At the PET-OMat-S (machine-learned potential) level, Ir5PTi in P4/mmm shows a volume of 15 A^3/atom.
According to mBJ, ordered Mg0.5Zn0.5O in P-4m2 (uniaxial strain ∥ [001]: +1%) has a calculated band gap of 3.8 eV. When Mg0.5Zn0.5O (alloy, P63mc) is measured, the band gap is 4.5 eV (film).
According to optB88-vdW, Co3TiZn2 in P4/mmm has a density of states within about 0.2 eV of the Fermi energy of 0.608 states/eV per atom.
According to r2SCAN, ordered Mg0.25Cd0.75Se in P3m1 (remark: without LO-TO splitting) has a highest-frequency Γ mode without LO–TO splitting of 292 1/cm.
At the HSE06 level, C3Nb3TiW2 in R3 shows a density of states within about 0.2 eV of the Fermi energy of 0.338 states/eV per atom.
At the r2SCAN level, Ge2Na5 in R-3m shows a density of states within about 0.2 eV of the Fermi energy of 0.260 states/eV per atom.
At the HSE06 level, AuInPd in F-43m shows a density of states within about 0.4 eV of the Fermi energy of 0.363 states/eV per atom and a frequency of the highest optical mode at Γ in the computed cell of 163.0 1/cm.
According to PBEsol, RbIn4I5 in I4/m (+2.25% biaxial strain in the (001) plane) has a volume of 43 A^3/atom.